Computed values

crystal & space group & system & theory & result & observed \\
\hline
La$_{2}$HfZrTa$_{2}$O$_{12}$ & Pc & - & evGW0 & calculated electronic band gap 6.60 eV & - \\
Ni$_{8}$Cu$_{6}$Zn & P$\bar{3}$m1 & - & r²SCAN & volume 11.0 Å³/atom & - \\
Sr4YBi2AlO12 & R-3 & - & HSE & calculated electronic band gap 3.15 eV & - \\
VSiO(PO4)2 & P-1 & - & r²SCAN & rigidity modulus 24 GPa; E-modulus 56 GPa & - \\
ZrNiIr & P63/mmc & - & r²SCAN & lowest antisite pair formation energy 1.20 eV & - \\
RbSc$_{13}$Ti$_{6}$S$_{32}$ & P$\bar{1}$ & - & r2SCAN+rVV10 & rigidity modulus 26 GPa; E-modulus 63 GPa & - \\
SrNbO$_{3}$ & P$\bar{1}$ & - & r²SCAN & B$_{0}$ 117 GPa & - \\
Ge$_{5}$As & R$\bar{3}$m & - & a learned potential, on a structure that the potential relaxed and DFT didn't & MLIP-relaxed volume (no DFT relaxation) 22.42 Å³/atom; energy of formation ΔE$_{f}$ from a machine-learned interatomic potential at the geometry optimized with that potential rather than DFT 0.030 eV per atom; MLIP energy above competing phases (MLIP-relaxed structure, no DFT relaxation) 48 meV/atom & - \\
AlSi$_{2}$C$_{2}$N & Pmn2$_{1}$ & - & r²SCAN & volume 10.4 Å³/atom & - \\
Sr6Pb7Mn13O39 & P1 & - & HSE & calculated direct gap E$_{g}$^dir 1.12 eV; crystallographic density D$_{x}$ 7.60 g/cc; energy relative to the most stable decomposition products 135 meV/atom & - \\
TiSiO$_{4}$ & Pnma & - & r²SCAN & volume 22.7 Å³/atom & - \\
AgTaO3 & R-3 & (0001) surface, slab: large & the study of adsorption in HSE06 (starting from r2SCAN's structures) & adsorption energy E$_{ads}$ of CO calculated with the HSE06 hybrid functional -0.62 eV & - \\
Sr$_{3}$LuScO$_{6}$ & R$\bar{3}$c & - & an estimate of Ce³⁺'s light (PBEsol ΔSCF and a learned potential's force constants, scaled to measurement) & estimated E$_{em}$ (Ce³⁺, 5d→4f) 1.77 eV & - \\
CsCdAs & P-6m2 & - & r2SCAN+rVV10 & rigidity modulus 18 GPa; E-modulus 45 GPa & - \\
CaSn2Te4 & R-3m & - & r2SCAN+rVV10 & ΔH$_{f}$ -0.64 eV per atom & - \\
Ba2CdAs2 & Pnma & - & r²SCAN & volume 33.4 Å³/atom & Ba2CdAs2 (Cmc21): volume = 32.18 Å³/atom (150 K, diffraction) \\